Calculated properties

Q: What does DFT-r2SCAN give for Mo substituting for V in V (Im-3m) (1 in 32)?
A: The lattice constant a is 2.991 Å, the mean distance from the doped site to its 8 nearest neighbours is 2.595 Å and the change in volume per atom is 0.455 %.

Q: What does DFT-r2SCAN give for a silicon dopant on an arsenic site in Ag2ZnAsS4 (I-4) (1 out of 4)?
A: The lattice constant a is 5.804 Å, the lattice constant c is 10.38 Å, the mean distance from the doped site to its 4 nearest neighbours is 2.146 Å and the change in volume per atom is -1.713 %.

Experimentally, InTe (I4/mcm) has a = 8.437, c = 7.139 Å (TlSe type, tetragonal).
Task: estimate the DFT-r2SCAN result for tetragonal InTe.
Answer: lattice constant a 8.590 Å and lattice constant c 7.204 Å

Q: What does DFT-PBEsol give for Pa substituting for U in Ba3UAgS6 (R-3c) (1 in 4)?
A: The lattice constant a is 12.11 Å, the lattice constant c is 13.70 Å, the mean distance from the doped site to its 6 nearest neighbours is 2.617 Å and the change in volume per atom is 0.291 %.

Task: estimate the DFT-PBEsol result for RuFeSi (Cmcm).
Answer: lattice constant a 3.803 Å, lattice constant b 8.146 Å and lattice constant c 4.648 Å

Task: estimate the DFT-r2SCAN result for Sb substituting for Ti in MgTiF6 (R-3) (1 in 4).
Answer: lattice constant a 5.242 Å, lattice constant c 13.50 Å and mean distance from the doped site to its 6 nearest neighbours 2.025 Å

Task: estimate the DFT-r2SCAN result for Ca4Zr3TaN8 (R-3m).
Answer: lattice constant a 6.541 Å and lattice constant c 16.72 Å

Task: estimate the DFT-HSE06 result for Ga2Al3P5 (C2).
Answer: lattice constant a 12.23 Å, lattice constant b 5.465 Å, lattice constant c 8.644 Å, density 3.052 g/cm³, mean distance to the nearest neighbour 2.366 Å and β of the conventional cell 135.0 °

Task: estimate the DFT-HSE06 result for CdInPS (R3m).
Answer: lattice constant a 4.165 Å, lattice constant c 20.47 Å, density 4.701 g/cm³, mean distance to the nearest neighbour 2.537 Å and shortest distance between two atoms 2.532 Å

Q: What does DFT-r2SCAN give for Hf substituting for Zr in ZrS (P4/nmm) (1 in 16)?
A: The lattice constant a is 3.593 Å, the lattice constant c is 5.559 Å, the mean distance from the doped site to its 6 nearest neighbours is 2.652 Å and the change in volume per atom is -0.256 %.

In the lab, V2O3 (Ia-3) shows a = 9.394 Å (cubic bixbyite, 298 K, X-ray powder diffraction).
Task: estimate the DFT-r2SCAN result for V2O3 (Ia-3).
Answer: lattice constant a 9.356 Å

Q: What does DFT-r2SCAN give for a germanium dopant on an aluminum site in LiCuAl2Se4 (I-42m) (1 out of 8)?
A: The lattice constant a is 5.550 Å, the lattice constant c is 11.61 Å, the mean distance from the doped site to its 4 nearest neighbours is 2.545 Å and the change in volume per atom is 1.202 %.

Task: estimate the DFT-r2SCAN result for a lead dopant on a magnesium site in CaMg2Pd9 (P4/mmm) (1 out of 4).
Answer: lattice constant a 4.033 Å, lattice constant c 11.94 Å, mean distance from the doped site to its 12 nearest neighbours 2.841 Å and change in volume per atom 1.952 %

Task: estimate the DFT-r2SCAN result for a mercury dopant on an indium site (site 1 of 2) in PtPd12In3 (P4/mmm) (1 out of 6).
Answer: lattice constant a 3.961 Å, lattice constant c 16.03 Å, mean distance from the doped site to its 12 nearest neighbours 2.839 Å and change in volume per atom 0.151 %

Q: What does DFT-r2SCAN give for Cd5S2Te3 (Imm2)?
A: The lattice constant a is 4.443 Å, the lattice constant b is 22.35 Å and the lattice constant c is 6.224 Å.

Task: estimate the DFT-HSE06 result for KHgTlTe (F-43m).
Answer: lattice constant a 8.226 Å, density 6.821 g/cm³, mean distance to the nearest neighbour 3.562 Å and shortest distance between two atoms 3.562 Å

Task: estimate the r2SCAN+D3(BJ) result for a lead dopant on an indium site (site 1 of 2) in In2Ga2SeTe3 (P3m1) (1 out of 8).
Answer: lattice constant a 4.147 Å, lattice constant c 17.21 Å, mean distance from the doped site to its 4 nearest neighbours 3.126 Å and change in volume per atom 0.979 %

Task: estimate the DFT-r2SCAN result for a cadmium dopant on a sodium site (site 1 of 2) in Na3Mg2BiO6 (C2/m) (1 out of 12).
Answer: lattice constant a 5.451 Å, lattice constant b 9.459 Å, lattice constant c 5.697 Å, mean distance from the doped site to its 6 nearest neighbours 2.348 Å and change in volume per atom 1.075 %

Task: estimate the DFT-r2SCAN result for a silver dopant on a nickel site (next to 6 Co, 4 Cr and 2 Ni) in Cr2Co3Ni3 (Pmmm) (1 out of 12) (remark: doubtful: the cell may not be fully relaxed).
Answer: lattice constant a 3.577 Å, lattice constant b 3.496 Å, lattice constant c 7.281 Å, mean distance from the doped site to its 12 nearest neighbours 2.612 Å and change in volume per atom 3.588 %

Q: What does DFT-r2SCAN give for a germanium dopant on a nickel site in FePt2Ni (P4/mmm) (1 out of 8)?
A: The lattice constant a is 3.879 Å, the lattice constant c is 3.630 Å, the mean distance from the doped site to its 12 nearest neighbours is 2.720 Å and the change in volume per atom is 0.898 %.

Q: What does DFT-r2SCAN give for an antimony dopant on a silicon site in HfGeSiN4 (I212121) (1 out of 4)?
A: The lattice constant a is 6.319 Å, the lattice constant b is 7.310 Å, the lattice constant c is 7.146 Å, the mean distance from the doped site to its 4 nearest neighbours is 2.114 Å and the change in volume per atom is 6.104 %.

Task: estimate the DFT-r2SCAN result for Ba2Pd3Ga4Sn (C222).
Answer: lattice constant a 6.365 Å, lattice constant b 6.368 Å and lattice constant c 10.98 Å

Task: estimate the r2SCAN+D3(BJ) result for a cadmium dopant on an arsenic site (6-fold site) in monoclinic As2Te3 (1 out of 12).
Answer: lattice constant a 14.68 Å, lattice constant b 3.984 Å, lattice constant c 10.03 Å, mean distance from the doped site to its 6 nearest neighbours 2.975 Å and change in volume per atom -0.081 %

Task: estimate the DFT-r2SCAN result for an antimony dopant on a tin site (next to 2 S and 4 Se) in Pb3Sn2S4Se (I4mm) (1 out of 10).
Answer: lattice constant a 4.206 Å, lattice constant c 30.15 Å, mean distance from the doped site to its 6 nearest neighbours 2.913 Å and change in volume per atom -0.248 %

Q: What does r2SCAN+rVV10 give for Ge3Bi12SiTe20 (P31m)?
A: The lattice constant a is 7.514 Å and the lattice constant c is 23.94 Å.

Task: estimate the DFT-r2SCAN result for Ba2ScZrO6 (Fm-3m).
Answer: lattice constant a 8.390 Å

Task: estimate the DFT-PBEsol result for a vanadium dopant on a tantalum site in fergusonite GdTaO4 (C2/c) (1 out of 4).
Answer: lattice constant a 7.025 Å, lattice constant b 11.05 Å, lattice constant c 5.037 Å, mean distance from the doped site to its 4 nearest neighbours 1.749 Å and change in volume per atom -0.751 %

Q: What does DFT-r2SCAN give for a platinum dopant on a silicon site in AlB2-type YSi2 (1 out of 16)?
A: The lattice constant a is 4.067 Å, the lattice constant c is 3.995 Å and the mean distance from the doped site to its 3 nearest neighbours is 2.344 Å.

Q: What does DFT-r2SCAN give for BaMgAgGe2 (I-4m2)?
A: The lattice constant a is 4.584 Å and the lattice constant c is 11.24 Å.

Task: estimate the r2SCAN+rVV10 result for a rhodium dopant on a platinum site (site 2 of 2) in HfSnPt2Se8 (P2/m) (1 out of 4).
Answer: lattice constant a 6.372 Å, lattice constant b 3.779 Å, lattice constant c 11.55 Å, mean distance from the doped site to its 6 nearest neighbours 2.537 Å and change in volume per atom -2.299 %

Q: What does r2SCAN+rVV10 give for a calcium dopant on a bismuth site (site 2 of 2) in GeBi4Te7 (P-3m1) (1 out of 12)?
A: The lattice constant a is 4.355 Å, the lattice constant c is 24.16 Å, the mean distance from the doped site to its 6 nearest neighbours is 3.155 Å and the change in volume per atom is -0.738 %.

Q: What does DFT-r2SCAN give for a copper dopant on an iridium site in Mo3Ir (Pm-3n) (1 out of 8)?
A: The lattice constant a is 4.957 Å, the mean distance from the doped site to its 12 nearest neighbours is 2.730 Å and the change in volume per atom is -0.576 %.